- BaMgAg2Al (I-4m2): PBEsol (remark: without LO-TO splitting) highest zone-center phonon 230 cm-1
- Ca2Ir4InSi3 (P-4m2): PBEsol (remark: without LO-TO splitting) highest zone-center phonon 460 cm-1
- MgZnTe2O8 (P2), using the MgZnW2O8 cell parameters: PBEsol (remark: without LO-TO splitting) highest zone-center phonon 778 cm-1
- MnAl6Ga2 (P-62m): PBEsol (remark: without LO-TO splitting) highest zone-center phonon 328 cm-1
- CS2 (P4_2/mnm), at 4.5 GPa: r2SCAN+D3(BJ) (remark: without LO-TO splitting) highest zone-center phonon 1547 cm-1 [measured: CS2 (Cmce) at ambient pressure: highest zone-centre phonon 1530 cm⁻¹ (ATR infrared)]
- CuCoS2 (P63/mmc): MACE-MPA-0 (machine-learned potential) (remark: without LO-TO splitting) highest zone-center phonon 379 cm-1
- CClF3 (Cmc2_1), at 4 GPa: PBEsol+D3(BJ) (remark: without LO-TO splitting) highest zone-center phonon 1143 cm-1
- Hf3TiO2 (C2/m): SevenNet-0 (machine-learned potential) (remark: without LO-TO splitting) highest zone-center phonon 360 cm-1
- Co2InGe (Fm-3m): PBEsol (remark: without LO-TO splitting) highest zone-center phonon 216 cm-1
- CsGeI2Br (Pmmm): optB88-vdW (remark: without LO-TO splitting) highest zone-center phonon 133 cm-1
- PtPd3Ge4 (Pm): SevenNet-l3i5 (machine-learned potential) (remark: without LO-TO splitting) highest zone-center phonon 206 cm-1
- ZrTaAl (P6_3/mmc): PBEsol (remark: without LO-TO splitting) highest zone-center phonon 351 cm-1
- Mn3Pt4Cu (P4/mmm): PBEsol (remark: not the ground state; without LO-TO splitting) highest zone-center phonon 261 cm-1
- MgHfO3 (P4mm): PBEsol (remark: without LO-TO splitting) highest zone-center phonon 654 cm-1
- Sc2AuAl3 (P3m1): PET-MAD-S 1.6 (machine-learned potential) (remark: without LO-TO splitting) highest zone-center phonon 360 cm-1
- Ru2Ni4CoCu (C222): MACE-MPA-0 (machine-learned potential) (remark: without LO-TO splitting) highest zone-center phonon 255 cm-1